SrCuBi [P4/nmm] by HSE06 → theoretical electronic band gap 0.00 eV
InAl₄PAs₄ [Imm2] by r2SCANh → theoretical electronic band gap 2.14 eV
ScYSe₃ [P2₁/m], with the lattice vectors of ScBiSe₃ by HSE12 → theoretical electronic band gap 2.12 eV
Ti₃Pt₂NiGe₃ [P3m1] by HSEsol+SOC → theoretical electronic band gap 1.12 eV
URhAl [P6̄2m], +2.25% [0001] uniaxial strain, lateral dimensions fixed by HISS → theoretical electronic band gap 0.00 eV; vs observed: unstrained URhAl (P-62m): band gap 0 eV (a metal, no gap)
C₁₀H₁₀F₆IN₂P [C2/m] by HSE06+D3 → theoretical electronic band gap 4.74 eV
NbMoWPt2Si6 [P1], P1 order with 100% unlike pairs by HSEsol → theoretical electronic band gap 0.00 eV
Pt₃Cu₄ [R3m], (0001) plane strained biaxially by +2%, remaining dimensions unchanged by PBEsol → theoretical electronic band gap 0.00 eV
La₂Sb₄O₈BrCl [I4/mmm] by M06-SX → theoretical electronic band gap 1.57 eV
Hf3Pb [Cmcm] by WC → theoretical electronic band gap 0.00 eV
Rb2AgYF6 [Fm-3m], on the lattice of Rb2KYF6 by LDA → theoretical electronic band gap 2.49 eV
CaPb3 [Pm-3m] by r2SCAN → theoretical electronic band gap 0.00 eV; vs observed: band gap 0 eV (L1_2, a metal, no gap)